A freestanding sheet of GeCrTe3 was studied in DFT-PBEsol, where its maximum local spin moment equals 2.796 μ_B. Within DFT-PBEsol, BaSrHf2O6 (space group P4/mmm) is found to have a calculated bandgap of 3.57 eV. Within DFT-PBEsol, SnSi2CGe2 (space group I-4m2) (+0.8% biaxial strain in the (001) plane) is found to have a V/N of 19.0 Å3/atom. Within AM05, Ta2LiNaO6 (space group No. 146) (-2% biaxial strain in the (10-10) plane) (remark: doubtful) is found to have an electron effective mass m* of 0.75 m_0. Within PBE+D3(BJ), a freestanding sheet of SnSSe (+3% biaxial strain in its plane) is found to have a total energy per atom referenced to zero strain of 17.34 meV atom⁻¹ and an average in-plane stress σ_2D (+ tensile, − compressive) of 2.175 N/m. Within Stillinger-Weber (force field), Zn2SeTe (space group P3m1) is found to have a V/N of 25.6 Å3/atom. Within DFT-PBE, RuTiSr2O6 (space group No. 123) (+0.75% biaxial strain in the (001) plane) is found to have a lattice parameter along the a axis of 5.652 Å, a unit-cell edge length c of 3.871 Å, a mass density of 5.642 g/cm³, an average nearest-neighbor distance of 2.122 Å, a d_min(O–first shell) of 1.935 Å and a distance from O to its farthest first-shell neighbor of 2.018 Å. Measurements on In0.5Ga0.5N (alloy, wurtzite, P63mc) find a band gap of 1.75 eV (film, 295 K, optical absorption). GaInN2 (space group No. 156) was studied in HSEsol, where its calculated lowest direct band-gap energy E_dir equals 1.230 eV. Al2B3N4P (space group Imm2) (+2.25% shear strain between [001] and [100]) was studied in DFT-PBE, where its electron effective mass m* equals 0.52 m_0. Experiment gives Ir (Fm-3m) a volume of 14.15 Å³/atom (diffraction). fcc Ir (space group Fm-3m) was studied in GFN1-xTB (tight binding), where its V/N equals 15.3 Å3/atom. Measurements on Zn3Mn (Pm-3m) find a volume of 14.38 Å³/atom (diffraction). Zn3Mn (space group No. 221) was studied in PET-OMat-S (machine-learned potential) (remark: not the ground state), where its V/N equals 12.9 Å3/atom. Within PET-OMAD-S (machine-learned potential), Cd4S3Te (space group R-3m) is found to have a V/N of 21.4 Å3/atom. V2HfO6 (space group No. 5) was studied in DFT-PBE, where its calculated bandgap equals 0.00 eV. HgZnSeTe (space group R3m) (-1% biaxial strain in the (10-10) plane) was studied in SevenNet-l3i5 (machine-learned potential) (remark: without LO-TO splitting), where its maximum zone-center phonon frequency (no LO-TO splitting) equals 165 1/cm. Within DFT (LDA), AlGaN2 (space group No. 160) is found to have a V/N of 11.4 Å3/atom. Ca2AuAs (space group Fm-3m) (+3% biaxial strain in the (110) plane, other dimensions held) was studied in CHGNet 0.3.0 (machine-learned potential), where its total energy per atom referenced to zero strain equals 11.37 meV atom⁻¹ and its average of the two in-plane principal stresses (tension taken as positive) equals 2.298 GPa.